First-principles data

DFT-PBEsol run on USb (uranium antimonide) (Fm-3m) finished: atomic volume = 28.3 A^3/atom [experimental value: volume 29.66 Å³/atom (diffraction)]
r2SCAN+D3(BJ)-ATM run on C14H14N4Se6 (P-1) finished: atomic volume = 11.2 A^3/atom
DFT-r2SCAN run on RuRhCo intermetallic (Pmm2) finished: atomic volume = 13.0 A^3/atom
r2SCAN+rVV10 run on tin indium selenide (SnIn2Se4) (R-3m) (remark: doubtful: two programs disagree under rev-vdW-DF2) finished: atomic volume = 26.0 A^3/atom